First-principles data

SCAN run on LiV2O4 (Fd-3m) finished: volume = 9.8 Å³ per atom [measured: volume 10.00 Å³/atom (295 K, diffraction)]
Boltzmann equation in r²SCAN+rVV10 run on BeSe2Zn (P-4m2), temperature: 300 finished: mean lattice thermal conductivity at 300 K by the Boltzmann equation in r2SCAN = 23.40 W/(m K), lattice thermal conductivity in r2SCAN with dispersion forces at 300 K in the worst direction = 19.1 W/(m K), ratio of the best direction's lattice thermal conductivity to the worst's at 300 K by the Boltzmann equation in r2SCAN = 1.34, mean width of the phonons, as a share of their frequency, at 300 K by the Boltzmann equation in r2SCAN = 0.50 %, share of the lattice thermal conductivity that is tunnelling between modes at 300 K by the Boltzmann equation in r2SCAN = 0.00 %
r²SCANh run on Be4C5N10Zn (C2) finished: formation energy = -0.46 eV per atom
DD-r²SCANH run on K2O5Ti2 (C2/m) finished: excess of the least direct gap over the band gap by DD-r2SCANH = 0.01 eV
a learned potential, harmonic, on a structure that the potential relaxed and DFT didn't run on B2CaO4 (P63) finished: lowest optical phonon at Γ (negative if imaginary) by a learned potential = 75 cm⁻¹, highest phonon at Γ without the LO shift by a learned potential = 1285 cm⁻¹, lowest phonon among the waves that double the cell (negative if imaginary) by a learned potential = 75 cm⁻¹, most imaginary phonon (negative, or 0 if there is none) by a learned potential = 0 cm⁻¹, top of the phonon spectrum by a learned potential = 1363 cm⁻¹, mean phonon frequency by a learned potential = 605 cm⁻¹
AMSET without the carriers' screening of phonons (r²SCAN's bands fitted to HSE06's, with spin-orbit coupling) run on PtSiTi (F-43m), temperature: 900, bands: hse06, carriers: holes, doping: 19 finished: Seebeck coefficient with 10¹⁹ holes per cm³ at 900 K by AMSET = 578 μV/K, peak power factor with holes at 900 K by AMSET = 53.0 μW/(cm K²), peak power factor with holes at 900 K by AMSET along the best axis = 53.0 μW/(cm K²), ratio of the best axis's peak power factor with holes at 900 K by AMSET to the worst axis's at that doping = 1.0, peak figure of merit with holes at 900 K for an assumed lattice = 1.98
GGA-PBEsol run on CdCs6Ge6Tl6 (R-3) finished: volume = 38.2 Å³ per atom
r²SCAN run on PrRu2Si2 (I4/mmm), (001) surface finished: surface energy = 1.47 J/m²
r²SCAN run on AlNbO3 (P-1) finished: volume = 10.8 Å³ per atom
Meep, on r²SCAN with the gap of HSE06 run on Bi3Ir8S2Sb5Se6 (R3) finished: wire-grid transmittance at 365 nm = 58 %
r²SCAN run on Dy3Er3Pb2B2 (R-3m), (11-20) surface finished: surface energy = 1.33 J/m²
GGA-PBEsol run on In22O32SnZn (P-42m), wavelength: 555, thickness: 200 finished: yellowness b* = -5, chroma C* = 6, share of sunlight that a flat surface absorbs = 74 %, transmittance of daylight through a film 200 nm thick = 14 %, width of the hyperbolic range of photon energy = 0.00 eV, contrast of the reflectance between polarisations at 555 nm = 0 points